C4H5IN2O (P-1), at 4 GPa by r2SCAN+D3(BJ) => volume per atom 9.8 A^3/atom; vs experiment: C4H5IN2O (P-1) at ambient pressure: volume 12.42 Å³/atom (296 K, diffraction)
Al6 Se1 Te7 (Pm), at 1 GPa by BEEF-vdW (remark: doubtful: the average over energy may be far from the value at the Fermi level itself, and can even change the other way) => density of electronic states g(E) within roughly 0.4 eV on either side of the Fermi level 0.199 states/eV per atom
As1 Au1 Sb1 (P2_13) by hybrid DFT (HSE06) => density of electronic states g(E) within roughly 0.4 eV on either side of the Fermi level 0.341 states/eV per atom
In4Al2N3Sb3 (P3m1) by rev-vdW-DF2 => volume per atom 20.9 A^3/atom
Au1 Ca1 F5 (P-1) by hybrid DFT (HSE06) => bulk modulus B_0 14 GPa
Pd3 Si1 (Pm-3m) by DFT-PBEsol => formation enthalpy -0.48 eV/atom; vs experiment: Pd3 Si1 (Pnma): formation enthalpy -253 kJ/mol (298 K)
Cd1 N1 Zr3 (Cmcm) by DFT (r2SCAN) => density of electronic states g(E) within roughly 0.2 eV on either side of the Fermi level 0.552 states/eV per atom, polycrystalline shear modulus in the Voigt-Reuss-Hill approximation 72.42 GPa, E_Hill 183.3 GPa, Poisson's ratio (Hill) 0.266, longitudinal acoustic velocity (polycrystalline average) 5.598 km/s, S-wave velocity of the polycrystalline material 3.163 km/s
Nb1 Rh7 (Fm-3m) by MACE-MPA-0 (machine-learned potential) => formation enthalpy -0.24 eV/atom
NaCaTlGe (F-43m) by rev-vdW-DF2 => minimum optical phonon frequency ω_min at the Γ point (imaginary modes negative) 50.07 cm-1
Fe2 Mn1 Pd1 Pt2 (P4/mmm) by DFT (r2SCAN) => formation enthalpy -0.36 eV/atom
As2 Mg3 O8 (Cmce) by DFT (r2SCAN) => m_e* 0.40 m0
S1 Se1 Sn1 Zn1 (P3m1), +1% biaxial strain in the (0001) plane by r2SCAN+rVV10 => volume per atom 25.9 A^3/atom
indium(I) bromide (Cmcm), -4.5% biaxial strain in the (010) plane, other dimensions held by DFT-PBEsol (remark: doubtful) => E_strained − E_unstrained 27.19 meV atom⁻¹
Al2InAs3 (Cmc21), -1.5% uniaxial strain along [001] by r2SCAN+rVV10 => calculated E_gap 1.65 eV
As1 Ga6 N3 P2 (Pmm2) by MACE-MPA-0 (machine-learned potential) => formation enthalpy -0.25 eV/atom
MnTiZr6 (P-6m2) by DFT-PBEsol => volume per atom 20.5 A^3/atom
S1 Se3 Sn5 Te1 (R3m), at 1 GPa by DFT-PBEsol => lattice parameter a 4.205 Å, lattice parameter c 51.27 Å, mass per unit volume 6.281 g cm⁻³, mean nearest-neighbour (NN) spacing 2.946 Å, minimum first-shell coordination distance d_min of Se 2.954 Å, longest Se bond length in the first coordination shell 2.966 Å
Ba2 Bi1 N4 V1 (P4mm) by DFT (r2SCAN) => volume per atom 18.0 A^3/atom
HfTiAsB (P63mc) by PBEsol+DMFT => largest long-lived d-shell local moment in the paramagnetic state 0.046 μB, instantaneous d-shell moment (maximum over sites) 1.536 μB, mass enhancement m*/m 1.053
Sb6 Sc1 Y5 (C2/m), +1.5% biaxial strain in the (001) plane, other dimensions held by PET-OMat-S (machine-learned potential) => E_strained − E_unstrained 5.259 meV atom⁻¹, mean in-plane normal stress in the tension-positive convention 1.854 GPa
Al3 Ta4 (I4/mmm) by PET-OMAD-S (machine-learned potential) => volume per atom 17.0 A^3/atom
Bi1 In2 La1 O6 (Pmn2_1), +1% biaxial strain in the (010) plane, other dimensions held by hybrid DFT (HSE06) => strong-absorption edge at α = 10 × 10⁴ cm⁻¹ 4.443 eV, reflectivity at 589 nm 16.05 %, refractive index at 589 nm 2.337, k (589 nm) 0.000, refractive index at 193 nm 2.539, k (193 nm) 1.295
C24H12B2N4S4 (P-1), at 0.5 GPa by HSE06+D3(BJ) => volume per atom 11.7 A^3/atom; vs experiment: C24H12B2N4S4 (P-1) at ambient pressure: volume 12.65 Å³/atom (173 K, diffraction)
B2 Zr3 (P4/mbm) by DFT (r2SCAN) => formation enthalpy -0.49 eV/atom
hafnium trisulfide (P2_1/m), -0.5% uniaxial strain along [010] by r2SCAN+D3(BJ) => E_strained − E_unstrained 0.286 meV atom⁻¹, stress along the uniaxial loading direction (positive for tension) -0.819 GPa
C14H4S12 (P-1), -1.2% biaxial strain in the (010) plane by DFT (LDA) => calculated E_gap 0.87 eV
C1 Hf2 Pt6 (Fm-3m) by DFT-PBEsol => volume per atom 15.2 A^3/atom
In1 Mg2 O6 Sb1 (R3) by hybrid DFT (HSE06) => volume per atom 11.2 A^3/atom
Ga2TeS (P-6m2), P3m1 order with 0% unlike pairs by MS-B86bl (remark: doubtful: a label or description may not fit the structure that was computed) => calculated E_gap 0.70 eV
Ge1 Pd1 Zr1 (P6_3mc) by DFT-PBEsol => formation enthalpy -0.89 eV/atom
Ge1 Se1 Sn1 Te1 (R-3m), R-3m order with 38% unlike pairs by AM05 (remark: doubtful: it includes the strain energy of another functional's geometry) => formation enthalpy -0.27 eV/atom
Pb1 S1 Sn1 Te1 (I-4m2) by SG4 => volume per atom 28.4 A^3/atom